Within GGA-PBE, YCo4B in P6/mmm, hexagonal (ferromagnetic configuration) is found to have a volume of 12.4 Å³/atom. In experiments on YCo4B (P6/mmm), the volume is 12.54 Å³/atom (diffraction).
wurtzite GaSb was studied in GGA-PBE, where its energy of formation equals -0.15 eV/atom. As measured, GaSb (ZnS type, F-43m) has a formation enthalpy of -41.7 kJ/mol (298 K).
InGa2Al3N6 in P3m1, trigonal ((11-20) plane strained biaxially by -0.8%) was studied in PBEsol+D3, where its calculated band gap equals 1.18 eV.
HgMnSeTe in P3m1, trigonal was studied in MACE-MPA-0 (machine-learned potential), where its shear modulus (Hill average) equals 13.43 GPa, its Young's modulus (Hill average) equals 36.03 GPa, its elastic constant C11 equals 60.33 GPa, its elastic constant C12 equals 36.43 GPa, its elastic constant C13 equals 22.02 GPa and its elastic constant C33 equals 60.87 GPa.
Within GGA-PBE, Hf2ZrSiO8 in I-4m2, tetragonal is found to have a hole mass (harmonic mean over directions) of 3.652 m_e.
Within LDA, TlMnF3 in Pm-3m (+1.5% uniaxial strain along [001]) is found to have a hole mass (harmonic mean over directions) of 3.087 m_e and a largest spin moment on one atom of 4.767 μB. Experimentally, unstrained TlMnF3 (Pm-3m) has an ordered moment of 4.9 μB (for Mn, neutron powder diffraction).
Mo3Al8 in C2/m, monoclinic (uniaxial strain ε = -3% along [010]) was studied in r²SCAN, where its density of states within about 0.4 eV of the Fermi level equals 0.197 states/eV per atom, its energy relative to the unstrained cell equals 9.204 meV/atom and its uniaxial stress, positive in tension equals -6.530 GPa.
Within PBE+D3(BJ), zincblende ZnS in F-43m, cubic is found to have a bulk modulus of 76 GPa. In experiments on it, the bulk modulus is 77.6 GPa (zincblende).